formula  symmetry  case  theory  remark  theoretical energy band gap [eV]  expt.
TiHfPb<sub>2</sub>O<sub>6</sub>  Cm  -  r2SCAN  -  2.09  -
Sr2Cu2ZnO2Se2  I4/mmm  -  PBEsol  -  0.70  band gap = 2.2 eV
brownmillerite In<sub>2</sub>Sr<sub>2</sub>O<sub>5</sub>  Ima2  -  DSH  -  3.60  -
GaNbF<sub>6</sub>  P312  +1.6% biaxial strain in (0001), no Poisson relaxation  HSE03  -  4.00  -
Nb2VBi  P4/mmm  -  r2SCAN  -  0.00  -
Al<sub>3</sub>InSbAs<sub>3</sub>  Pm  -  HSE06  -  1.37  -
HfSeH<sub>2</sub>  R-3m  -  rVV10  -  0.70  -
GaAs  P42/mnm  -  HSE06  -  1.38  GaAs (F-43m): band gap = 1.42 eV (300 K)
BiF3  Cmcm  -  HSE06+D3  -  6.39  -
Mg2ZnN2  I4/mmm  at 16 GPa  HSE06  -  1.00  -
Ti<sub>2</sub>HfGeO<sub>8</sub>  Cmmm  keeping the HfSn<sub>2</sub>GeO<sub>8</sub> lattice  HSE06  -  3.26  -
ZrTl<sub>2</sub>Br<sub>5</sub>I  I4mm  -  DD-RSH-CAM  -  4.31  -
B5N3AsP  Amm2  -  HISS+SOC  -  0.00  -
Rb2TlPO4  Imm2  -  r2SCAN  -  4.19  -
Al<sub>3</sub>Cu<sub>2</sub>Co  C2/m  -  HSE06  -  0.00  -
CdHgZn2Se4  P-42m  on the lattice of CdHgZn2S4  DD-RSH-CAM  -  2.07  -
Ga<sub>2</sub>Au<sub>5</sub>Ag  I4/mmm  -  HSE06  doubtful: it relaxed to a cell whose proportions differ from the given one's by over 8%  0.00  -
BiSnIn<sub>2</sub>Cu  P3m1  keeping the AuIn<sub>2</sub>SnBi lattice  HSE06  -  0.00  -
Bi<sub>6</sub>La<sub>3</sub>SbAs<sub>2</sub>  C2/m  ε<sub>biax</sub> = -0.5% in the (010) plane  HSE06  -  0.00  -
Si<sub>3</sub>Sb<sub>4</sub>  Fd-3m  -  HSE12s  -  0.00  -
Nb<sub>2</sub>V<sub>2</sub>CN<sub>3</sub>  P4mm  -  HSEsol  -  0.00  -
Ga5PAs2Sb2  Imm2  -  HSE06  -  0.97  -
Ge<sub>2</sub>STe  Cm  ε<sub>biax</sub> = +0.5% in the (100) plane  LDA (VWN)  -  0.44  -
rock-salt ZnO  Fm-3m  uniaxial [001] strain of +1%  r²SCAN50  -  6.58  unstrained ZnO (wurtzite, P63mc): band gap = 3.37 eV (bulk)
GeSi<sub>7</sub>  P-4m2  uniaxial [001] strain of -1.5%  HSE06  -  0.90  -
Cu<sub>3</sub>W  Pm-3m  -  HSE03  -  0.00  -
IrNbW<sub>2</sub>  P4<sub>2</sub>/mmc  -  optB88-vdW  -  0.00  -
NbLi<sub>3</sub>O<sub>4</sub>  I4/mmm  ε<sub>biax</sub> = +1.5% in the (110) plane  PBEsol  -  1.17  -
Pt<sub>3</sub>PdS<sub>4</sub>  C2/m  -  PBEsol  -  0.00  -
TiInAlZnO<sub>6</sub>  R3  -  GW (G0W0 from PBE)  -  4.70  -
Rh<sub>3</sub>FeMn<sub>2</sub>Zr<sub>6</sub>  Cmmm  -  HSE06  -  0.00  -
Tl2ZrBr6  C2/m  -  HSE06  -  3.65  -